First-principles data

crystal  space group  theory  remark  result  experimental value
A15 Cr3Ga  Pm-3n  r²SCANh  -  enthalpy of formation -0.06 eV per atom  formation enthalpy -47.2 kJ/mol (powder, 298 K, direct synthesis calorimetry)
body-centered orthorhombic BeH₂  -  vdW-DF3-opt2  -  cell volume per atom 7.6 Å³ per atom  volume 8.09 Å³/atom (diffraction)
trigonal FeBr₂  P3̄m1, no. 164  r²SCAN+D3  D3 may have made this false  cell volume per atom 25.0 Å³ per atom  volume 25.63 Å³/atom (293 K, diffraction)
hexagonal LuMnO₃  P6₃cm, no. 185  rev-vdW-DF2  -  isotropic shear modulus 74.6 GPa; tensile modulus (isotropic) 195 GPa; isotropic Poisson's ratio 0.306; elastic stiffness c11 225 GPa; elastic stiffness c12 115 GPa; elastic stiffness c13 128 GPa  -
cubic Gd₂O₃  Ia3̄, no. 206  HSE06+D3  -  enthalpy of formation -3.64 eV per atom  formation enthalpy -1819.6 kJ/mol (298.15 K)
monoclinic CsH₂PO₄  P2₁/m, no. 11  r²SCANh  -  enthalpy of formation -1.97 eV per atom  formation enthalpy -374 kcal/mol (298 K)
Nb₂SnC MAX phase  -  r²SCAN+D3  -  elastic stiffness c33 281 GPa; elastic stiffness c44 113 GPa; elastic stiffness c66 82.1 GPa  -
Heusler Rh2MnGe  Fm-3m  MS2  -  site-resolved spin magnetic moment of Rh 0.57 μ_B; site-resolved spin magnetic moment of Mn 3.72 μ_B  -